DFT results

Fe2Pd [I4/mmm, #139] by MACE-MPA-0 (machine-learned potential) → elastic constant C44 76.56 GPa, Voigt-Reuss-Hill Poisson ratio ν_VRH 0.343, polycrystalline P-wave velocity 4.846 km/s, vt (polycrystal) 2.372 km/s, θD from elastic constants 333.6 K
Mg2Cd2Se3Te [Cm, #8], +2.4% (001) biaxial strain by PBE+D3(BJ) → strain energy per atom 4.912 meV/atom, average in-plane normal stress (+ tensile, − compressive) 1.147 GPa
Sr2ZrTiO6 [I4/m, #87] by r2SCAN+rVV10 (remark: doubtful: it includes the strain energy of another functional's geometry) → formation energy per atom -3.61 eV/atom
rock-salt MgS [Fm-3m] by MACE-MPA-0 (machine-learned potential) → formation energy per atom -1.43 eV/atom; vs experiment: formation enthalpy = -346 kJ/mol (298.15 K)
hexagonal diamond Si [P63/mmc, #194] by DFT (PBE) (remark: without LO-TO splitting) → highest phonon wavenumber at q = 0 (without LO–TO splitting) 498 cm⁻¹; vs experiment: highest zone-centre phonon = 516 cm⁻¹ (4-layer polytype, powder, Raman at room temperature)
Sr2FeTeO6 [Fm-3m, #225] by DFT (PBE) → magnetic moment 0.41 μ_B/atom
hcp Cd [P63/mmc, #194] by DFT (PBEsol) → D(E) averaged from about 0.2 eV below to about 0.2 eV above EF 0.221 states/eV per atom, mean carrier speed at the Fermi energy 14.20 10⁵ m/s
In2GaN2As [P3m1, #156], uniaxial strain ∥ [0001]: +1% by PET-OMAD-S (machine-learned potential) → mean atomic volume 17.7 A^3/atom
Zr2S3Se [P3m1] by HSE06@PBE → calculated band gap 1.38 eV
CoNi3Si4 [Pm] by GFN1-xTB (tight binding) → mean atomic volume 13.3 A^3/atom
ScGaO3 [R32, #155] by DFT (PBEsol) → average electron effective mass 0.44 mₑ
Cu2ScGaO4 [P-3m1, #164], under an applied pressure of 3 GPa by LDA+SOC → calculated band gap 1.15 eV
Ge5C3 [P-43m, #215] by GFN1-xTB (tight binding) → lowest zone-centre optic mode frequency (negative when imaginary) 113.3 cm⁻¹
1T-SnS2 by DFT-LDA → average ε∞ 8.829; vs experiment: electronic permittivity = 7.6 (in the basal plane)
WS2 [P-3m1, #164] by rev-vdW-DF2 → mean atomic volume 17.8 A^3/atom; vs experiment: WS2 (R3m): volume = 17.74 Å³/atom (diffraction)
PtBiSb [R3], -0.5% biaxial strain in the (0001) plane by PET-MAD-S 1.6 (machine-learned potential) → mean atomic volume 24.3 A^3/atom